- NaSc15C12 (space group R3): DFT (PBEsol) unit-cell edge length a 10.09 Å, unit-cell parameter c 12.36 Å
- ε-Al8Fe5, Al-site Mn (12-fold site), sublattice concentration 1/16: DFT (PBEsol) unit-cell edge length a 8.708 Å, average distance from the dopant site to its 12 nearest neighbors 2.483 Å, atomic volume change ΔΩ/Ω0 -0.567 %
- LaY5N6 (space group C2/m), Hf substituting for Y (site 2 of 3), 1 in 20: r2SCAN meta-GGA unit-cell edge length a 6.069 Å, lattice parameter b 10.51 Å, unit-cell parameter c 6.052 Å, average distance from the dopant site to its 6 nearest neighbors 2.309 Å, atomic volume change ΔΩ/Ω0 -1.129 %
- D03 Fe3Ga (space group Fm-3m): r2SCAN meta-GGA unit-cell edge length a 5.794 Å [observed: a = 5.812 Å]
- zinc-blende BeS (space group F-43m, cubic), S-site Bi, sublattice concentration 1/27: r2SCAN meta-GGA unit-cell edge length a 4.905 Å, average distance from the dopant site to its 4 nearest neighbors 2.390 Å, atomic volume change ΔΩ/Ω0 2.232 %
- trigonal NiBa2F6 (space group P-3m1, trigonal): HSE06 hybrid DFT unit-cell edge length a 5.778 Å, unit-cell parameter c 4.520 Å, calculated density 5.684 g/cc, mean nearest-neighbor separation 2.180 Å, minimum interatomic distance 2.009 Å
- corundum-type V2O3 (space group R-3c), Cl substituting for O, 1 in 24: r2SCAN meta-GGA (remark: doubtful) unit-cell edge length a 4.995 Å, unit-cell parameter c 14.15 Å, average distance from the dopant site to its 4 nearest neighbors 2.296 Å, atomic volume change ΔΩ/Ω0 2.338 %
- tetragonal Pd9HfMg2 (space group P4/mmm, tetragonal), Mg-site Zn, sublattice concentration 1/4: r2SCAN meta-GGA unit-cell edge length a 3.953 Å, unit-cell parameter c 11.76 Å, average distance from the dopant site to its 12 nearest neighbors 2.767 Å, atomic volume change ΔΩ/Ω0 -0.715 %
- Nb3CrAl2C2 (space group P3m1): r2SCAN meta-GGA unit-cell edge length a 3.056 Å, unit-cell parameter c 13.54 Å
- tetragonal Rh2TaHf3 (space group P4/mmm, tetragonal): r2SCAN meta-GGA unit-cell edge length a 3.275 Å, unit-cell parameter c 10.09 Å, calculated density 14.15 g/cc, mean nearest-neighbor separation 2.837 Å, minimum interatomic distance 2.784 Å
- Ru3CoAl4 (space group Fmmm): r2SCAN meta-GGA unit-cell edge length a 5.880 Å, lattice parameter b 5.884 Å, unit-cell parameter c 11.85 Å, calculated density 7.614 g/cc, mean nearest-neighbor separation 2.543 Å, mean Co–neighbor distance (8 nearest neighbors) 2.535 Å
- CaBiO2I (space group Cmcm): r2SCAN meta-GGA unit-cell edge length a 5.749 Å, lattice parameter b 13.34 Å, unit-cell parameter c 5.667 Å
- InGa6As7 (space group R3): r2SCAN meta-GGA unit-cell edge length a 10.72 Å, unit-cell parameter c 9.931 Å
- tetragonal ordered CuIn0.5Ga0.5Te2 (space group I-42m, tetragonal), Ga-site Si, sublattice concentration 1/4: r2SCAN meta-GGA unit-cell edge length a 6.185 Å, unit-cell parameter c 12.07 Å, average distance from the dopant site to its 4 nearest neighbors 2.597 Å, atomic volume change ΔΩ/Ω0 0.236 %
- Sr2Hf3S8 (space group C2/m), P substituting for S (site 2 of 3), 1 in 16: HSE06 hybrid DFT unit-cell edge length a 14.39 Å, lattice parameter b 7.590 Å, unit-cell parameter c 6.474 Å, average distance from the dopant site to its 2 nearest neighbors 2.573 Å, atomic volume change ΔΩ/Ω0 0.402 %
- hexagonal ordered VCl1.5Br1.5 (space group P-62m, hexagonal), vanadium-site Mn, sublattice concentration 1/6: r2SCAN+D3(BJ) unit-cell edge length a 6.306 Å, unit-cell parameter c 6.032 Å, average distance from the dopant site to its 6 nearest neighbors 2.514 Å, atomic volume change ΔΩ/Ω0 0.807 %
- fluorite-type PtAl2 (space group Fm-3m), Sb substituting for Al, 1 in 16: r2SCAN meta-GGA unit-cell edge length a 5.942 Å, average distance from the dopant site to its 4 nearest neighbors 2.627 Å, atomic volume change ΔΩ/Ω0 1.917 %
- trigonal AlMo2WN4 (space group P3m1, trigonal): r2SCAN meta-GGA unit-cell edge length a 2.971 Å, unit-cell parameter c 11.94 Å, calculated density 8.346 g/cc, mean nearest-neighbor separation 1.925 Å, minimum interatomic distance 1.828 Å
- monoclinic Sc3SiTe2 (space group C2/m, monoclinic): r2SCAN meta-GGA unit-cell edge length a 7.026 Å, lattice parameter b 12.16 Å, unit-cell parameter c 7.117 Å, calculated density 4.836 g/cc, mean nearest-neighbor separation 2.771 Å, angle between the a and c axes of the conventional cell 109.2 °
- Chevrel-phase BiMo6Se8, Se-site Br (4-fold site), sublattice concentration 1/16: r2SCAN meta-GGA (remark: doubtful: the cells may differ in a second way, such as a distortion that only some of them made, so their differences needn't come from the stated change) unit-cell edge length a 9.797 Å, unit-cell parameter c 11.78 Å, average distance from the dopant site to its 4 nearest neighbors 2.714 Å, atomic volume change ΔΩ/Ω0 2.591 %
- MgMoN2 (space group P63/mmc), Fe substituting for Mo, 1 in 8: r2SCAN meta-GGA unit-cell edge length a 2.914 Å, unit-cell parameter c 10.49 Å, average distance from the dopant site to its 6 nearest neighbors 2.151 Å, atomic volume change ΔΩ/Ω0 -0.033 %
- orthorhombic Ga2Cu3Y (space group Cmmm, orthorhombic), Cu-site Zn (8-fold site), sublattice concentration 1/18: r2SCAN meta-GGA unit-cell edge length a 5.196 Å, lattice parameter b 8.763 Å, unit-cell parameter c 4.092 Å, average distance from the dopant site to its 8 nearest neighbors 2.552 Å, atomic volume change ΔΩ/Ω0 0.465 %
- orthorhombic ZnMg2O3 (space group Cmc2_1, orthorhombic): HSE06 hybrid DFT unit-cell edge length a 9.799 Å, lattice parameter b 5.655 Å, unit-cell parameter c 5.144 Å, calculated density 3.774 g/cc, mean nearest-neighbor separation 1.969 Å, minimum interatomic distance 1.964 Å
- orthorhombic BiInO4 (space group Cmmm, orthorhombic), O-site S (next to 2 Bi and 1 In), sublattice concentration 1/16: r2SCAN meta-GGA unit-cell edge length a 6.798 Å, lattice parameter b 7.345 Å, unit-cell parameter c 3.375 Å, average distance from the dopant site to its 3 nearest neighbors 2.473 Å, atomic volume change ΔΩ/Ω0 5.047 %
- tetragonal ordered Mg0.25Cd0.5Hg0.25Se (space group I-42m, tetragonal), Mg-site Ag, sublattice concentration 1/4: r2SCAN meta-GGA unit-cell edge length a 6.055 Å, unit-cell parameter c 12.36 Å, average distance from the dopant site to its 4 nearest neighbors 2.607 Å, atomic volume change ΔΩ/Ω0 -0.027 %
- rhombohedral GaY8P3Se4 (space group R-3m, rhombohedral): r2SCAN meta-GGA unit-cell edge length a 8.113 Å, unit-cell parameter c 20.13 Å
- HfNH (space group F-43m), As substituting for N, 12.5% As: HSE06 hybrid DFT unit-cell edge length a 5.074 Å, average distance from the dopant site to its 4 nearest neighbors 2.419 Å, atomic volume change ΔΩ/Ω0 8.997 %
- tetragonal SnAu2Gd2 (space group P4/mbm, tetragonal), Sn-site Bi, sublattice concentration 1/6: DFT (PBEsol) unit-cell edge length a 7.891 Å, unit-cell parameter c 3.766 Å, average distance from the dopant site to its 14 nearest neighbors 3.468 Å, atomic volume change ΔΩ/Ω0 0.696 %
- tetragonal AlGaHgTe4 (space group I-4, tetragonal), Al-site Ge, sublattice concentration 1/5: r2SCAN meta-GGA unit-cell edge length a 6.220 Å, unit-cell parameter c 11.97 Å, average distance from the dopant site to its 4 nearest neighbors 2.759 Å, atomic volume change ΔΩ/Ω0 0.575 %
- trigonal Al3RuZr3Ge2 (space group P31m, trigonal), Ge-site In, sublattice concentration 1/6: r2SCAN meta-GGA unit-cell edge length a 6.711 Å, unit-cell parameter c 4.077 Å, average distance from the dopant site to its 9 nearest neighbors 2.856 Å, atomic volume change ΔΩ/Ω0 1.934 %
- orthorhombic SnTiS2Se2 (space group Imm2, orthorhombic): r2SCAN meta-GGA unit-cell edge length a 7.155 Å, lattice parameter b 7.534 Å, unit-cell parameter c 10.56 Å
- Sc2C3N6 (space group R-3c): r2SCAN meta-GGA unit-cell edge length a 5.959 Å, unit-cell parameter c 28.96 Å